DFT results

1. IrGa2 (space group P-62m): HSE06 hybrid DFT volume 15 Å³/atom; vs experimental value: IrGa2 (Cmcm): volume 15.32 Å³/atom (diffraction)
2. trigonal Hf1 S3 Te1 Zr1 (space group P3m1), under biaxial strain of -0.75% in the (0001) plane: r2SCAN+D3(BJ) volume 24 Å³/atom
3. cubic Al1 Cl6 Cs2 Na1 (space group Fm-3m): r2SCAN+D3(BJ) volume 27 Å³/atom
4. rhombohedral Ge1 O3 Sn1 (space group R-3c): MACE-MPA-0 (machine-learned potential) volume 13 Å³/atom